Q: What does r²SCAN give for SrAg2P4 in I4/mmm (on the lattice of SrPd2P4)?
A: The calculated band gap Eg is 0.0 eV.

Task: estimate the r2SCAN+D3(BJ)-ATM result for BaZrO3 in R-3.
Answer: lowest zone-center optical phonon frequency (negative if imaginary) 106.4 1/cm, average electronic part of the relative permittivity 3.933, isotropically averaged refractive index n(λ → ∞) 1.983 and optical birefringence (extraordinary minus ordinary) -0.076
As measured, BaZrO3 (Pm-3m) has an electronic permittivity of 4.

Q: What does r²SCAN give for Fr2NaTl3Cl6 in Amm2?
A: The harmonic mean of the directional hole effective masses is 0.887 m0.

Task: estimate the HSE06+D3(BJ) result for ZrTeSe4 in C2/m.
Answer: calculated band gap Eg 0.8 eV

Task: estimate the GGA-PBEsol result for ordered CuIn0.5Ga0.5Te2 in I-42m (+1.5% biaxial strain in the (001) plane).
Answer: E_strained − E_unstrained 2.356 meV per atom and average in-plane stress (σxx + σyy)/2 (tensile > 0) 0.895 GPa

Task: estimate the LDA result for cubic HgTe in F-43m (at 6 GPa).
Answer: cell volume per atom 30 Å^3/atom
Measurements on HgTe (F-43m) at ambient pressure find a volume of 33.50 Å³/atom (diffraction).

Q: What does GGA-PBEsol give for B3AlP3As in Amm2 (at 4.5 GPa)?
A: The lowest zone-center optical phonon frequency (negative if imaginary) is 28.31 1/cm.

Q: What does r2SCAN+D3(BJ) give for Mg2V2O7 in C2/m (-1.5% biaxial strain in the (100) plane)?
A: The lowest zone-center optical phonon frequency (negative if imaginary) is 53.70 1/cm, the average electronic part of the relative permittivity is 4.055 and the isotropically averaged refractive index n(λ → ∞) is 2.014.

Task: estimate the PET-MAD-S 1.6 (machine-learned potential) result for VMoN2 in Pnnm.
Answer: ΔEf -0.9 eV atom⁻¹

Q: What does vdW-DF2 give for YNbS4 in P2/c?
A: The electron band mass is 1.20 m0.

Q: What does LDA give for ordered Ge0.5Si0.5O2 in I-4 (remark: doubtful: it includes the strain energy of another functional's geometry)?
A: The ΔEf is -2.4 eV atom⁻¹.

Task: estimate the PET-OMat-S (machine-learned potential) result for Rb2PtSe2 in Immm (+1.2% biaxial strain in the (100) plane) (remark: without LO-TO splitting).
Answer: highest-frequency Γ mode without LO–TO splitting 203 1/cm

Q: What does PET-OMAD-S (machine-learned potential) give for In2Ga2N3As in Pmm2 (+3.6% biaxial strain in the (010) plane)?
A: The E_strained − E_unstrained is 22.57 meV per atom and the average in-plane stress (σxx + σyy)/2 (tensile > 0) is 5.886 GPa.

Q: What does HSE06+D3(BJ) give for In4Bi3SbS4 in P1 (remark: doubtful: it relaxed to a cell whose proportions differ from the given one's by over 8%)?
A: The ΔEf is -0.4 eV atom⁻¹.

Task: estimate the r2SCAN+rVV10 result for NbWSe4 in P2/m (on the lattice of NbWS4).
Answer: D(E) averaged from about 0.2 eV below to about 0.2 eV above EF 0.470 states/eV per atom

Task: estimate the AFQMC result for ordered AlP0.5As0.5 in Pmc21.
Answer: E_coh per atom 4.107 eV atom⁻¹